Simulation summary

Crystal, Symmetry, Functional, Result, experiment
WCoIrRh, "I-4m2, no. 119", r2SCAN, density 16.34 g/cm³; mean distance to the nearest neighbour 2.672 Å; lattice constant a 3.831 Å; lattice constant c 7.451 Å; mean distance from the Co site to its 12 nearest neighbours 2.684 Å, -
MgRh₂PdB, "P4/mmm, no. 123", r2SCAN, density 8.386 g/cm³; mean distance to the nearest neighbour 2.215 Å; lattice constant a 4.082 Å; lattice constant c 4.128 Å; mean distance from the Pd site to its 2 nearest neighbours 2.064 Å, -
TaCu₂In, "Fm-3m, no. 225", PBEsol, density 11.67 g/cm³; mean distance to the nearest neighbour 2.694 Å; lattice constant a 6.220 Å; mean distance from the Cu site to its 8 nearest neighbours 2.694 Å, -
Hf2MoCN2, Imm2, PBEsol, density 12.21 g/cm³; mean distance to the nearest neighbour 2.188 Å; lattice constant a 3.152 Å; lattice constant b 4.468 Å; lattice constant c 9.518 Å; mean distance from the Mo site to its 6 nearest neighbours 2.250 Å, -
HfGeO4, I41/a, PBEsol, density 8.550 g/cm³; mean distance to the nearest neighbour 1.836 Å; lattice constant a 4.843 Å; lattice constant c 10.44 Å; mean distance from Hf to its 8 nearest neighbours 2.176 Å, "a = 4.849 Å (scheelite, X-ray diffraction)"
W3N, P6322, r2SCAN, density 17.77 g/cm³; mean distance to the nearest neighbour 2.093 Å; lattice constant a 5.076 Å; lattice constant c 4.737 Å; mean distance from the W site to its 2 nearest neighbours 2.093 Å, -
PtZnF6, R-3, r2SCAN, density 6.324 g/cm³; mean distance to the nearest neighbour 1.955 Å; lattice constant a 4.970 Å; lattice constant c 13.79 Å; mean distance from the Zn site to its 6 nearest neighbours 2.016 Å, "density 6.31 g/cm³ (LiSbF6 type, powder), a = 4.98, c = 13.82 Å (diffraction)"
Ca₂PSb₂, "Immm, no. 71", r2SCAN, density 4.495 g/cm³; mean distance to the nearest neighbour 2.929 Å; lattice constant a 3.741 Å; lattice constant b 7.870 Å; lattice constant c 8.899 Å; mean distance from the P site to its 8 nearest neighbours 2.934 Å, -
Mg₆Te₅S, "P31m, no. 157", r2SCAN, density 3.577 g/cm³; mean distance to the nearest neighbour 2.654 Å; lattice constant a 7.754 Å; lattice constant c 7.273 Å; mean distance from Te to its 4 nearest neighbours 2.793 Å; mean distance from S to its 4 nearest neighbours 2.487 Å, -
Ca6HfSe8, Fm-3m, r2SCAN, density 4.279 g/cm³; mean distance to the nearest neighbour 2.836 Å; lattice constant a 11.77 Å; mean distance from Se to its 5 nearest neighbours 2.914 Å, -
WRu, R3, r2SCAN, density 15.81 g/cm³; mean distance to the nearest neighbour 2.505 Å; lattice constant a 6.994 Å; lattice constant c 8.480 Å; mean distance from the Ru site to its first shell of neighbours 2.837 Å, -
ordered Cd₀.₂₅Zn₀.₇₅Se₀.₂₅S₀.₇₅, "Amm2, no. 38", HSE06, density 4.548 g/cm³; mean distance to the nearest neighbour 2.403 Å; lattice constant a 3.946 Å; lattice constant b 7.964 Å; lattice constant c 11.24 Å; mean distance from S to its 4 nearest neighbours 2.411 Å, -